Calculated properties

| formula | symmetry | system | observed | functional | remark | result |
|---|---|---|---|---|---|---|
| Pb2SSe7Sn6 | Cm, no. 8 | - | - | rev-vdW-DF2 | - | ΔH_f -0.50 eV/atom |
| Cu2ZnSnS4 | P-42c | - | - | DD-RSH-CAM | - | calculated largest energy gap near the Fermi level 1.631 eV; calculated E_gap (HOMO-LUMO) 1.631 eV |
| Li2Tl | Cmcm, no. 63 | silver at the thallium position, 1 in 12 | - | DFT (r2SCAN) | - | a 4.674 Å; lattice parameter b 10.14 Å; cell length c 4.740 Å; average distance from the impurity site to the 14 nearest atoms 3.071 Å; change in cell volume per atom -1.146 % |
| Al4Co2PtRu | I4/mmm, no. 139 | - | - | PET-OMat-S (machine-learned potential) | - | VRH shear modulus G 88.89 GPa; Young's modulus (Voigt–Reuss–Hill average) 229.7 GPa; highest zone-center phonon frequency of the computed cell 407.8 cm^-1; Voigt-Reuss-Hill Poisson ratio ν_VRH 0.292; aggregate compressional wave velocity V_P 5.993 km/s; speed of sound (shear waves, polycrystal) 3.250 km/s |
| Au13Ag3 | Amm2 | neutral Ag vacancy (next to 2 Ag and 10 Au), 32-atom cell, Au-rich | - | DFT (r2SCAN) | - | energy of formation 0.46 eV |
| CoAsS | Pca21 | (010) surface, 11.0 Å film | - | HSEsol | - | electron affinity χ 4.61 eV |
| In2Ni4Sr | I4/mcm, no. 140 | lead at the indium position, 1 in 8 | - | DFT (PBEsol) | - | near-Fermi-level density of states (DOS, window half-width ≈ 0.4 eV) 0.917 states/eV per atom |
| La5Sb3 | P63/mcm | Ga substituting for Sb, 1 in 12 | - | DFT (PBEsol) | - | a 9.422 Å; cell length c 6.535 Å; average distance from the impurity site to the 9 nearest atoms 3.316 Å; change in cell volume per atom -0.326 % |
| Janus SSeSn | P3m1, no. 156 | free-standing 2D crystal, 2 layers | - | r2SCAN+D3(BJ) | doubtful | electron affinity χ 5.53 eV |
| AlNi2P (001) | P2_1/c, no. 14 | 7.8 Å film | - | hybrid DFT (HSE06) | doubtful: it includes the strain energy of another functional's geometry | surface energy per unit area 2.05 J/m^2 |
| ordered Mg0.4Cd0.6Te (100) | I-4m2, no. 119 | 6.9 Å film | - | DFT (r2SCAN) | - | valence band maximum below the vacuum level 5.59 eV |
| Ag2Au3In2 | C2/m, no. 12 | - | - | DFT (PBEsol) | - | near-Fermi-level density of states (DOS, window half-width ≈ 0.2 eV) 0.317 states/eV per atom |
| MgSc2In | Pmmm | - | - | DFT (PBEsol) | - | near-Fermi-level density of states (DOS, window half-width ≈ 0.2 eV) 0.970 states/eV per atom; Fermi velocity averaged over the Fermi surface 2.515 10⁵ m/s; VRH shear modulus G 38.61 GPa; Young's modulus (Voigt–Reuss–Hill average) 95.92 GPa; Voigt-Reuss-Hill Poisson ratio ν_VRH 0.242; aggregate compressional wave velocity V_P 5.123 km/s |
| Al3As2Sb | Pm, no. 6 | neutral arsenic-site vacancy (site 4 of 4), 48-atom cell | - | MS-PBEl | - | calculated largest energy gap near the Fermi level 0.278 eV; calculated E_gap (HOMO-LUMO) 0.278 eV |
| Al3Ni5 | Cmmm, no. 65 | - | - | hybrid DFT (HSE06) | doubtful: it includes the strain energy of another functional's geometry | ΔH_f -0.59 eV/atom |
| Mg4AuCu2Al | C2/m | - | - | HISS | - | volume per atom 17.1 Å³/atom |
| CoPd4Ni3 | P3m1 | (11-20) surface, 6.6 Å film | - | DFT (PBEsol) | - | surface energy per unit area 2.02 J/m^2 |
| AgO2Rb | C2/c, no. 15 | - | - | DFT (PBEsol) | - | ΔH_f -0.71 eV/atom |
| Bi2TiZr6 | P-62m, no. 189 | - | - | DFT (PBEsol) | - | near-Fermi-level density of states (DOS, window half-width ≈ 0.4 eV) 0.825 states/eV per atom; VRH shear modulus G 42.74 GPa; Young's modulus (Voigt–Reuss–Hill average) 112.3 GPa; C11 157.0 GPa; C12 93.34 GPa; C13 74.80 GPa |
| CrFrK2O4 (100) | I-42m, no. 121 | 9.6 Å film | - | DFT (r2SCAN) | - | surface energy per unit area 0.39 J/m^2 |
| D019 Ir3W | - | rhodium at the tungsten position, 1 in 6 | - | PET-OMAD-S (machine-learned potential) | - | ΔE_sub 1.65 eV |
| Pb2SeTe | I41/amd | (100) surface, 6.3 Å film | bulk PbSe0.5Te0.5 (alloy, Fm-3m): band gap = 0.3 eV (300 K, optical gap) | BLYP | - | calculated minimum direct band gap 1.235 eV |
| RhTaZr2 (110) | P4/mmm, no. 123 | 9.3 Å film | - | DFT (r2SCAN) | - | surface energy per unit area 1.92 J/m^2 |
| antimony oxysulfide | Cmc2_1, no. 36 | - | - | DFT (r2SCAN) | - | electron band mass 0.26 m_e |